compound & space group & system & theory & remark & result & observed \\
\hline
InAlSi$_2$O$_7$ & #5 & - & PBEsol & - & V/N 10.7 Å³/atom & - \\
AlB2-type calcium disilicide & - & - & r²SCAN-L & - & computed VBM–CBM gap 0.00 eV & CaSi2 (Cc type, tetragonal): band gap = 0 eV (a metal, no gap) \\
ordered Ga$_{0.75}$Al$_{0.25}$P$_{0.25}$Sb$_{0.75}$ & #8 & +2% biaxial (010) strain at constant perpendicular cell length & PBEsol & - & E$_{strained}$ − E$_{unstrained}$ 8.807 meV atom⁻¹; mean in-plane stress σ$_∥$ (positive = tensile) 2.565 GPa & - \\
RhAg2Zn4 & I4/mmm & - & r²SCAN & - & density of states within about 0.2 eV of the Fermi energy 0.310 states/eV per atom & - \\
NbPd6Sn & P4/mmm & - & HSEsol+SOC & - & computed VBM–CBM gap 0.00 eV & - \\
LiAlS2 & I-42d & - & DSH & - & computed VBM–CBM gap 5.54 eV & - \\
YCaNaF$_6$ & #143 & - & HISS & - & lowest optical phonon frequency at Γ (imaginary shown as negative) 82.83 cm^-1 & - \\
1T-HfS2 & P-3m1 & -3% uniaxial strain along [11-20] & rev-vdW-DF2 & - & E$_{strained}$ − E$_{unstrained}$ 9.272 meV atom⁻¹; uniaxial stress (tension positive) -4.497 GPa & - \\
tetragonal molybdenum monoboride & - & -0.8% biaxial strain parallel to (100) & r²SCAN & - & V/N 10.2 Å³/atom & unstrained MoB (I41/amd): volume = 10.23 Å³/atom (diffraction) \\
Cd$_2$InTlF$_4$Cl$_2$ & #107 & pressurized to 4 GPa & r²SCAN & without LO-TO splitting & highest-frequency Γ mode without LO–TO splitting 460 cm^-1 & - \\
HfAsBi & #129 & - & r²SCAN & - & cell length a 4.103 Å; lattice parameter c 8.527 Å; mass density 10.70 g/cc; mean nearest-neighbour distance 2.748 Å; average distance from As to its 5 nearest neighbors 2.899 Å & - \\
B$_2$CSe & #122 & - & MN12-L & - & m$_e$* 0.32 m_0 & - \\
PtTa & #129 & -3% biaxial strain parallel to (100) & PBEsol & without LO-TO splitting & highest-frequency Γ mode without LO–TO splitting 185 cm^-1 & - \\
TaCuNa$_2$S$_4$ & #121 & - & PBEsol & - & orientationally averaged effective hole mass (harmonic average) 1.592 m_0; elastic tensor component C$_{11}$ 50.72 GPa; elastic tensor component C$_{12}$ 34.87 GPa; elastic tensor component C$_{13}$ 32.76 GPa; elastic tensor component C$_{33}$ 65.46 GPa & - \\
Hg4SSe3 & P3m1 & on the lattice of Cd4SSe3 & HSE06 & - & computed VBM–CBM gap 0.00 eV & - \\
MgAlIn2 & I-4m2 & -1.5% biaxial strain in the (001) plane & r²SCAN & - & V/N 21.7 Å³/atom & - \\
Al$_5$InSb$_6$ & #146 & - & PBEsol & without LO-TO splitting & highest-frequency Γ mode without LO–TO splitting 314 cm^-1 & - \\
MgZnPoTe & Cc & - & SCAN & - & orientationally averaged effective hole mass (harmonic average) 0.251 m_0 & - \\
Ni$_3$Ir$_3$Fe$_3$V$_2$Nb & #2 & - & r²SCAN & doubtful & V/N 12.8 Å³/atom & - \\
Zr2ZnAl3 & R-3m & - & LDA & doubtful: it includes the strain energy of another functional's geometry & formation energy per atom -0.55 eV per atom & - \\
CaSnS2 & P4/mmm & - & r²SCAN & - & lowest optical phonon frequency at Γ (imaginary shown as negative) -64.30 cm^-1 & - \\
zinc metavanadate & #5 & +1.5% biaxial (100) strain at constant perpendicular cell length & PBEsol & - & lowest optical phonon frequency at Γ (imaginary shown as negative) 59.68 cm^-1; ε$_∞$ (isotropic average) 4.540; directionally averaged long-wavelength refractive index 2.131 & - \\
YScN$_2$ & #164 & - & PET-OMAD-S (machine-learned potential) & - & G$_{Hill}$ 137.9 GPa; E$_{VRH}$ 329.2 GPa; elastic tensor component C$_{11}$ 357.7 GPa; elastic tensor component C$_{12}$ 91.83 GPa; elastic tensor component C$_{13}$ 86.56 GPa; elastic tensor component C$_{33}$ 367.6 GPa & - \\
cesium silver indium chloride double perovskite & #225 & - & r²SCAN & without LO-TO splitting & highest-frequency Γ mode without LO–TO splitting 283 cm^-1 & highest zone-centre phonon = 298 cm⁻¹ (powder, Raman spectroscopy) \\